Simulation summary

| Formula | Space group | Case | experiment | Theory | Remark | Result |
|---|---|---|---|---|---|---|
| In4SnO8 | C2/m | -2.4% uniaxial strain along [001] | - | HSE06 | - | calculated smallest direct gap 2.750 eV |
| LaPdCuZn | R3m, no. 160 | - | - | HSE06 | - | elastic Debye temperature 235.4 K |
| BaCu4As2 | Cmmm | +1.2% biaxial strain in the (100) plane | - | HSE06 | - | density of states within about 0.2 eV of the Fermi level 0.270 states/eV per atom; mean in-plane stress, positive in tension 1.624 GPa |
| WTa2VC3 | R3m, no. 160 | - | - | SevenNet-0 (machine-learned potential) | - | lowest optical phonon at the zone centre (negative if imaginary) 69.71 cm⁻¹ |
| Li3MoO3F3 | R3 | at 4.5 GPa | - | DD-r²SCANH | - | calculated band gap 7.55 eV |
| scheelite scandium orthovanadate | - | - | ScVO4 (I41/amd): optical gap = 3.49 eV (77 K, lowest band of the luminescence excitation spectrum) | HSE06 | - | calculated band gap 3.94 eV |
| Ba2LaSbO6 | Fm-3m | - | - | r²SCAN+D3(BJ) | without LO-TO splitting | highest zone-center phonon frequency 760 cm⁻¹ |
| ZrNbGe2Sb2 | P4mm | - | - | rev-vdW-DF2 | - | bulk modulus 105 GPa |
| InB4As2P3 | R3m | - | - | MACE-MPA-0 (machine-learned potential) | doubtful: it relaxed to a cell whose proportions differ from the given one's by over 8% | bulk modulus 115 GPa |
| tetragonal silicon(IV) sulfide | - | -1.6% (001) biaxial strain | - | LDA | - | energy relative to the unstrained cell 0.652 meV/atom; mean in-plane stress, positive in tension -0.329 GPa |
| MgCu2SiSeTe3 | Cm, no. 8 | +0.75% (001) biaxial strain | - | PET-MAD-S 1.6 (machine-learned potential) | - | energy relative to the unstrained cell 0.569 meV/atom; mean in-plane stress, positive in tension 0.456 GPa |
| RbInF2Cl2 | P4/mmm, no. 123 | constrained to the CsInF2Cl2 lattice | - | r²SCAN | - | median energy of the optical transitions 10.88 eV |
| MoInOCl4 | C2, no. 5 | - | - | LDA | doubtful | volume 20.4 Å³ per atom |
| InAlS2 | C2/c, no. 15 | - | - | r²SCAN | - | volume 24.8 Å³ per atom |
| HgZnSSe | R3m | -1.5% biaxial strain in the (0001) plane | - | Stillinger-Weber (force field) | - | energy relative to the unstrained cell 3.858 meV/atom; mean in-plane stress, positive in tension -1.709 GPa |
| RbLaSe2 | P-3m1, no. 164 | - | - | LMBJ | - | calculated smallest direct gap 2.896 eV |